Simulation summary

AlSbO4 (P3121) | DFT-PBEsol | volume 15.4 Å³ per atom
BaSnS3 (R-3c) | PBEsol+D3 | volume 25.0 Å³ per atom
scheelite-type YVO4 (I41/a) | HSEsol | volume 11.4 Å³ per atom [expt.: YVO4 (I41/amd): volume 13.28 Å³/atom (diffraction)]
RbVF3 (Pm-3m) | PET-OMat-S (machine-learned potential) | volume 15.6 Å³ per atom [expt.: volume 14.63 Å³/atom (diffraction)]
BaPtAu4 (Cmmm), pressure: 4 GPa | DFT (LDA) | volume 19.9 Å³ per atom
K2CdSnS4 (I-42m), pressure: 3 GPa | DFT-PBEsol | volume 22.6 Å³ per atom
Hg2GeSiAs4 (I-4) | MACE-MPA-0 (machine-learned potential) | volume 25.7 Å³ per atom
Na3TeF (Pm-3m), ε_biax = -1.6% in the (001) plane | mBEEF | volume 19.6 Å³ per atom
KSrP (F-43m) | vdW-DF2 | volume 35.4 Å³ per atom
Hf2MoCu (Fm-3m) | PET-OMAD-S (machine-learned potential) | volume 17.0 Å³ per atom
c-BP, +2% axial strain in the [110] direction | DFT-PBEsol | volume 11.7 Å³ per atom [expt.: unstrained BP (F-43m): volume 11.77 Å³/atom (diffraction)]
Fr3TeS (P-6) | DFT-r2SCAN | volume 49.5 Å³ per atom
Sc2O2S (P-3m1), ε_biax = -1.5% in the (0001) plane | DFT-r2SCAN | volume 13.4 Å³ per atom [expt.: unstrained Sc2O2S (P63/mmc): volume 13.43 Å³/atom (diffraction)]
Ag2CdSnS3Se (Cm) | DFT-r2SCAN | volume 25.4 Å³ per atom
orthorhombic YInO3, ε_biax = +3% in the (001) plane | CHGNet 0.3.0+D3(BJ) (machine-learned potential) | volume 13.5 Å³ per atom [expt.: unstrained YInO3 (P63cm): volume 13.86 Å³/atom (diffraction)]
Sc2ZrPdPt2 (C2/c), ε_biax = +1% in the (001) plane | DFT-r2SCAN | volume 19.0 Å³ per atom